DFT results

When Ta3InB in Pm-3m (on the lattice of Zr3InB) is calculated with optPBE-vdW, the calculated band gap is 0.00 eV.

We ran HSE06 on InGa5B2Sb8 in R3m (-2% uniaxial strain along [11-20]) and found that its calculated band gap is 0.00 eV.

We ran HSE06 on CdHgTe2 in Pmn21 and found that its calculated band gap is 0.67 eV.

We ran HSE06 on BiInK2Cl6 in R3 (+1.12% [11-20]/[0001] shear strain) and found that its calculated band gap is 3.09 eV.

When AlSr in R-3m is calculated with LDA, the calculated band gap is 0.00 eV.

When TaBiBa2O6 in C2/m is calculated with HSE06, the calculated band gap is 3.54 eV. In experiments on TaBiBa2O6 (R-3), the band gap is 3.2 eV (film, 40 nm, optical absorption).

We ran HSE12s on LaBaN in P4/nmm and found that its calculated band gap is 0.00 eV.

When Sr2Ca2SbBiO in I4mm (uniaxial [001] strain of -1%) is calculated with DD-r2SCANH, the calculated band gap is 1.75 eV.